[DFT-HSE06] Cs2Se2O7 (No. 1): calculated band-gap energy = 5.44 eV
[r²SCAN+U+rVV10] FeRhO2(SO4) (Fddd): calculated band-gap energy = 0.86 eV
[DFT-r2SCAN] Cu2HfO3 (copper hafnium oxide) (No. 2): calculated band-gap energy = 0.61 eV
[DFT-r2SCAN] ordered Zr2Mn3In0.5Ga0.5 (No. 164): calculated band-gap energy = 0.00 eV
[DFT-r2SCAN] Ti6Al2N (I4/mmm): calculated band-gap energy = 0.00 eV
[DFT-HSE06] BaV3NS4 (No. 4): calculated band-gap energy = 0.89 eV
[DFT-HSE06] MnGaSi (manganese gallium silicide) (No. 62): calculated band-gap energy = 1.77 eV
[DFT-HSE06] Fe3ScO6 (iron scandium oxide) (No. 15): calculated band-gap energy = 3.15 eV
[r²SCANh] LuNiO2 (lutetium nickel oxide) (No. 11): calculated band-gap energy = 2.15 eV
[DFT-r2SCAN] InNb3O6 (indium niobium oxide) (No. 62): calculated band-gap energy = 0.09 eV
[r²SCAN+rVV10] YInHfTe5 (P21/m): calculated band-gap energy = 0.39 eV
[DFT-r2SCAN] ZnGa2ZrN4 (zinc gallium zirconium nitride) (No. 156), nonmagnetic calculation: calculated band-gap energy = 0.90 eV
[DFT-r2SCAN] KSrTaTcO6 (Cmmm): calculated band-gap energy = 1.35 eV
[DFT-HSE06] SeO2 (selenium dioxide) (No. 64): calculated band-gap energy = 5.12 eV
[r²SCAN+rVV10] Zn4InP5 (P-1): calculated band-gap energy = 0.34 eV
[DFT-HSE06] K6Sr2Ti3Ru4TeO24 (No. 166): calculated band-gap energy = 0.51 eV
[DFT-HSE06] KLaGe (potassium lanthanum germanide) (No. 62): calculated band-gap energy = 1.04 eV
[DFT-HSE06] NiAs-type iron(II) sulfide: calculated band-gap energy = 1.13 eV; vs measured: FeS (hexagonal troilite, P-62c): band gap = 0.04 eV
[r²SCAN+rVV10] Sc2WTe5 (C2/m): calculated band-gap energy = 0.00 eV
[DFT-HSE06] alpha-AgGaO2 (R-3m): calculated band-gap energy = 2.05 eV; vs measured: band gap = 2.5 eV (3-layer polytype, powder, diffuse reflectance)
[DFT-HSE06] LaCuO3 (lanthanum copper oxide) (No. 221): calculated band-gap energy = 1.56 eV
[DFT-r2SCAN] intermetallic ScMn2Al (No. 139): calculated band-gap energy = 0.00 eV
[DFT-r2SCAN] intermetallic YCu2 (No. 191): calculated band-gap energy = 0.00 eV; vs measured: YCu2 (Imma): band gap = 0 eV (a metal, no gap)
[DFT-HSE06] Ca2VO4 (calcium vanadium oxide) (No. 61): calculated band-gap energy = 2.57 eV